tetragonal Sn2CaGe (P4/mmm) by DFT-r2SCAN -> volume per atom 24.4 Å3/atom
monoclinic YBaKSi2O7 (P2_1/c) by DFT-r2SCAN -> volume per atom 14.8 Å3/atom [experiment: volume 14.76 Å³/atom (diffraction)]
orthorhombic Rh5NiFe6 (Immm) by DFT-r2SCAN -> volume per atom 13.1 Å3/atom
orthorhombic AgSr2Ba5 (Pbam) by DFT-r2SCAN -> volume per atom 55.9 Å3/atom
hexagonal In3La5Sr (P-62m) by DFT-r2SCAN -> volume per atom 33.7 Å3/atom
orthorhombic In2Cu3Ba (Cmcm) by DFT-r2SCAN -> volume per atom 21.7 Å3/atom
tetragonal CoFe7 (I4/mmm) by DFT-r2SCAN -> volume per atom 11.6 Å3/atom
TiIr4Zn3 (I4/mmm) by DFT-r2SCAN -> volume per atom 13.8 Å3/atom